## Fe7InN2 (Fm-3m)
DFT-HSE06 results
remark: doubtful
atomic volume: 12 Å³ per atom

## VMnIrRh (Pmmm)
PET-OMat-S (machine-learned potential) results
atomic volume: 13 Å³ per atom

## Sc4In3N7 (I4/mmm)
PET-OMAD-S (machine-learned potential) results
atomic volume: 12 Å³ per atom

## Pb2MgZnSe4 (Pmmm)
DFT-r2SCAN results
atomic volume: 25 Å³ per atom

## BaPb2Te3 (P-3m1), (0001) in-plane biaxial strain of -1%
DFT-PBEsol results
atomic volume: 36 Å³ per atom

## MgLa3O (Pm-3m), -2% uniaxial strain parallel to [001]
DFT-PBEsol results
atomic volume: 25 Å³ per atom

## O (P4_2/mnm)
r²SCAN+D3(BJ) results
remark: doubtful
atomic volume: 17 Å³ per atom

## MoBO4 (I-4)
PET-OMat-S (machine-learned potential) results
remark: doubtful: it relaxed to a cell whose proportions differ from the given one's by over 8%
atomic volume: 15 Å³ per atom

## IrCoNi2Al4 (I4mm)
DFT-PBEsol results
atomic volume: 12 Å³ per atom

## AcCd2BiO6 (R3), R3-ordered, unlike-pair fraction 62%
DFT-r2SCAN results
atomic volume: 15 Å³ per atom

## Mg3ZnV2O8 (R-3m)
MACE-MPA-0 (machine-learned potential) results
atomic volume: 11 Å³ per atom

## chalcopyrite AgAlS2, (100) in-plane biaxial strain of +1%
DFT-r2SCAN results
atomic volume: 21 Å³ per atom
measured: unstrained AgAlS2 (I-42d): volume 20.80 Å³/atom (diffraction)

## Co2AgCuAl6 (P3m1)
PET-MAD-S 1.6 (machine-learned potential) results
atomic volume: 15 Å³ per atom

## PbCd3S3Te (R3m)
MACE-MPA-0 (machine-learned potential) results
atomic volume: 30 Å³ per atom

## PbZn2SnTe4 (Pmmm)
DFT-r2SCAN results
atomic volume: 29 Å³ per atom

## YBO2Se (Cmc2_1)
DFT-r2SCAN results
atomic volume: 19 Å³ per atom